Calculated properties

1. 1T-PdSe2 (P-3m1): SCAN computed bandgap 0.0 eV [experimental value: PdSe2 (layered pentagonal, Pbca): band gap = 0.5 eV (optical transmission and reflection)]
2. ThTe2I2 (C2/m), sheet, 2-layer-thick film: r2SCAN+D3(BJ) computed bandgap 1.4 eV
3. TiTaAlC (P63mc): PBE computed bandgap 0.0 eV
4. Sb2SeTe2 (C2/m), (010) surface, 4.2 Å thick film: PBE computed bandgap 1.3 eV [experimental value: bulk Sb2SeTe2 (alloy, R-3m): band gap = 0.42 eV (98 K, FTIR)]
5. TiO2(B) (C2/m), (100) surface, 11.6 Å film: HSE06 (remark: doubtful: the cell's symmetry or starting geometry may have kept it from a lower structure) computed bandgap 3.2 eV [experimental value: TiO2 (TiO2 (B), C2/m): band gap = 3.0 eV (n-type)]
6. CsCl-type RhIn (Pm-3m), (110) surface, 11.3 Å film: WC computed bandgap 0.0 eV
7. HfZr2S6 (P-3m1), (0001) surface, 8.7 Å film: PBE computed bandgap 0.7 eV
8. chalcopyrite MgSiAs2 (I-42d), (110) surface, 4.2 Å film: HSEsol computed bandgap 1.7 eV [experimental value: bulk MgSiAs2 (I-42d): optical gap = 1.83 eV (at an unstated temperature)]
9. alpha-quartz SiO2 (P3121), (0001) surface, 7.3 Å thick film: HSE06@PBE computed bandgap 5.5 eV [experimental value: bulk SiO2 (quartz, P3121): band gap = 9.0 eV (approximate)]
10. wurtzite ZnTe, (11-20) surface, 10.7 Å thick film: AM05 computed bandgap 2.1 eV [experimental value: ZnTe (P63mc): optical gap = 3.13 eV (nanostructure, 1.5 nm, (11-20) face, UV-Vis absorption)]
11. Ca2NH (P-3m1), (10-10) surface, 6.0 Å thick film: HSE06@PBE computed bandgap 3.0 eV
12. CsKTeCl6 (F-43m): rSCAN computed bandgap 2.9 eV
13. Ge2N2O (Cmc21): PBE computed bandgap 2.6 eV
14. ordered Hg0.5Zn0.5S0.5Se0.5 (R3m): HSE06 computed bandgap 1.3 eV
15. GeSi2N4 (P21/m), (010) surface, 7.5 Å thick film: PBE computed bandgap 1.0 eV
16. wurtzite AlAs: revPBE+D3(BJ) computed bandgap 1.8 eV [experimental value: AlAs (zincblende, F-43m): band gap = 2.15 eV (300 K, indirect)]
17. SrGe2 (P-3m1), (11-20) surface, 8.2 Å film: HSE06 computed bandgap 0.0 eV
18. Co2C (Pnnm): PBEsol computed bandgap 0.0 eV
19. ordered Hf0.5Ti0.5O2 (C2/m): PBEsol computed bandgap 2.8 eV [experimental value: Hf0.5Ti0.5O2 (orthorhombic, Pbcn): optical gap = 3.42 eV (film, annealed, indirect allowed transition, XPS Hf:Ti 0.38:0.62, optical absorption)]
20. Be2ZnF6 (C222): PBEsol computed bandgap 6.0 eV
21. Ga3PAsSb (P3m1), (11-20) surface, 8.0 Å thick film: PBE computed bandgap 0.9 eV
22. chalcopyrite AgInSe2 (I-42d): HSEsol computed bandgap 0.8 eV [experimental value: band gap = 1.24 eV (chalcopyrite, direct)]
23. zinc-blende AlP, (110) surface, 9.7 Å thick film: HSE06@PBE computed bandgap 1.7 eV [experimental value: bulk AlP (F-43m): band gap = 2.43 eV]
24. HfZrS4 (C2/m), sheet, 2 layers: r2SCAN+D3(BJ) computed bandgap 1.5 eV